Computed values

L10 PdFe, at 5 GPa | MEAM (force field) | atomic volume: 13 Å³/atom
rock-salt AgCl in Fm-3m, #225, started as rocksalt | r²SCAN | atomic volume: 21 Å³/atom; vs observed: volume 21.33 Å³/atom (diffraction)